First-principles data

Q: What does DFT-r2SCAN give for NbPd2Al3 in P4/mmm?
A: The cell volume per atom is 15 Å³/atom.

Q: What does DFT-r2SCAN give for IrAu4Zn5 in P4/mmm?
A: The cell volume per atom is 15 Å³/atom.

Q: What does DFT-r2SCAN give for CaPdAl6 in P4/mmm?
A: The cell volume per atom is 19 Å³/atom.

Task: estimate the DFT-r2SCAN result for SrIrPtAl5 in Imm2.
Answer: cell volume per atom 19 Å³/atom

Q: What does DFT-r2SCAN give for Sc10Ge3Bi3 in P-62m?
A: The cell volume per atom is 22 Å³/atom.

Task: estimate the DFT-r2SCAN result for Sc2HfNi9 in P63/mmc.
Answer: cell volume per atom 13 Å³/atom

Task: estimate the DFT-r2SCAN result for Mg3Ir3Cu2B in P-62m.
Answer: cell volume per atom 13 Å³/atom

Task: estimate the r2SCAN+U+rVV10 result for C14H28CoN2O12 in P-1.
Answer: cell volume per atom 9 Å³/atom

Task: estimate the DFT-r2SCAN result for FeCoNiIr in Pmmm.
Answer: cell volume per atom 12 Å³/atom

Q: What does r2SCAN+rVV10 give for CsCuMnSe2 in Cmme?
A: The cell volume per atom is 27 Å³/atom.

Task: estimate the DFT-r2SCAN result for TlFeTiS3 in P-1.
Answer: cell volume per atom 21 Å³/atom

Task: estimate the r2SCAN+rVV10 result for CuTeSCl in P21/c.
Answer: cell volume per atom 24 Å³/atom

Q: What does r2SCAN+U+rVV10 give for Cs3Cu2HgCl9 in P-3m1?
A: The cell volume per atom is 25 Å³/atom.

Q: What does DFT-r2SCAN give for SrFe2B6 in Immm?
A: The cell volume per atom is 9 Å³/atom.

Task: estimate the DFT-r2SCAN result for ScTaIr6 in P4/mmm.
Answer: cell volume per atom 15 Å³/atom

Task: estimate the DFT-r2SCAN result for Y2NiSi3 in Fmmm.
Answer: cell volume per atom 18 Å³/atom

Q: What does DFT-r2SCAN give for Cs3TlF6 in I4/mmm?
A: The cell volume per atom is 24 Å³/atom.
As measured, Cs3TlF6 (I4/mmm) has a volume of 22.22 Å³/atom (diffraction).

Q: What does DFT-r2SCAN give for HfCoPtIn in F-43m?
A: The cell volume per atom is 17 Å³/atom.

Q: What does DFT-r2SCAN give for CaCuP2O7 in P-1?
A: The cell volume per atom is 12 Å³/atom.
Measurements on CaCuP2O7 (P21/c) find a volume of 11.77 Å³/atom (diffraction).

Task: estimate the r2SCAN+rVV10 result for Li2AgIBr2 in Cmc21.
Answer: cell volume per atom 28 Å³/atom

Q: What does r2SCAN+rVV10 give for (H3O)SbBr6·2H2O in P21/c?
A: The cell volume per atom is 18 Å³/atom.

Task: estimate the DFT-r2SCAN result for La5YN5 in C2/m.
Answer: cell volume per atom 19 Å³/atom

Q: What does DFT-r2SCAN give for YScCS in R3m?
A: The cell volume per atom is 17 Å³/atom.

Q: What does DFT-r2SCAN give for silicon in I-43m?
A: The cell volume per atom is 22 Å³/atom.
Measurements on Si (Fd-3m) find a volume of 20.02 Å³/atom (diffraction).

Q: What does DFT-r2SCAN give for HgMnIO6 in C2?
A: The cell volume per atom is 13 Å³/atom.

Task: estimate the DFT-r2SCAN result for Sr3MgPt8 in R3m.
Answer: cell volume per atom 19 Å³/atom

Task: estimate the DFT-r2SCAN result for Ta3Nb4Ru in P4/mmm.
Answer: cell volume per atom 17 Å³/atom

Q: What does DFT-r2SCAN give for Sc4GeAsSe2 in P2/m?
A: The cell volume per atom is 21 Å³/atom.

Q: What does r2SCAN+rVV10 give for Na2In3GaBr6 in C2/m?
A: The cell volume per atom is 31 Å³/atom.

Task: estimate the DFT-r2SCAN result for beta-LiSn.
Answer: cell volume per atom 21 Å³/atom
In the lab, LiSn (P2/m) shows a volume of 20.53 Å³/atom (diffraction).

Task: estimate the r2SCAN+rVV10 result for ZrSnTe3 in Pnma.
Answer: cell volume per atom 33 Å³/atom

Task: estimate the DFT-r2SCAN result for HfNbB4 in Immm.
Answer: cell volume per atom 10 Å³/atom